Computed values

Formula; Symmetry; System; Method; Remark; Result; experiment
W2MoS3O6; Cmmm; -; PET-MAD-S 1.6 (machine-learned potential); -; volume 18.1 Å³/atom; -
RuRhAl2; P4/mmm; neutral Rh-on-Ru antisite, 32-atom simulation cell, with respect to the elemental phases; revTPSS; doubtful: it includes the strain energy of another functional's geometry; defect formation energy -1.05 eV; -
NbAl; Cmmm; Zn-on-Al substitution (site 2 of 2), dopant: Zn, 8.33%; PBEsol; -; density of states within about 0.4 eV of the Fermi level 0.541 states/eV per atom; -
hawleyite (cadmium sulphide); -; (1 1 0) surface, thickness t = 10.4 Å; PW91; doubtful: it includes the strain energy of another functional's geometry; surface energy 0.37 J/m2; -
MoSiC2; P3m1; N-on-C substitution (site 4 of 6), 1/24 substitution; PET-MAD-S 1.6 (machine-learned potential); -; substitution energy -1.63 eV; -
RbAuSe; Cmcm; neutral Au-on-Se antisite, under +1.6% of biaxial strain in the (100) plane, 24-atom cell; PBE+D3(BJ); doubtful; net spin moment of the cell 1 μB; -
AuNiSn; -; (001) slab, approximately 12 Å thick; PBEsol; -; work function 4.51 eV; -
ZrO2; Pca21; Nb substituting for Zr, 1 in 8; LDA; -; "calculated widest gap near the Fermi level 3.107 eV; calculated gap between filled and empty levels 0.000 eV"; undoped ZrO2 (phase not stated): band gap 5.8 eV
2H-MoTe2; P63/mmc; sheet, 2 layers; LDA; -; electron affinity 4.13 eV; MoTe2 (P63/mmc): electron affinity 4.14 eV (film, 5.6 nm, UPS valence edge combined with the Tauc gap)
FeCoPtNi; P4mm; -; r²SCAN; -; "density of states within about 0.2 eV of the Fermi level 0.693 states/eV per atom; mean Fermi velocity 3.903 10⁵ m/s; spin polarisation near the Fermi level -58.82 %; largest spin moment on one atom 2.953 μB"; -
TiGeSi; C2/c; -; LDA; doubtful: it includes the strain energy of another functional's geometry; energy of formation -0.52 eV/atom; -
InAl2As3; P3m1; neutral vacancy on the As sublattice (next to 3 Al and 1 In), 54-atom supercell; LDA; doubtful: the moment doesn't fit the electron count, so bands are partly filled on this k-mesh; "net spin moment of the cell 0.750 μB; largest spin moment on one atom 0.148 μB"; -
NaTlGa2Te4; I422; -; HSE06@PBE; -; calculated band gap 1.41 eV; -
CrB-type nickel monoboride (0 0 1) surface; -; thickness t = 8.9 Å; PBEsol; -; work function 5.30 eV; -
anti-NiAs-type niobium nitride (10-10) surface; -; thickness t = 10.3 Å; r2SCAN+rVV10; -; work function 3.90 eV; NbN (phase not stated): work function 3.92 eV
MnZnS2; P4/mmm; -; LDA; -; "lattice constant a 3.459 Å; lattice constant c 4.976 Å; density 5.144 g/cm³; mean distance to the nearest neighbour 2.446 Å; shortest distance between two atoms 2.446 Å"; -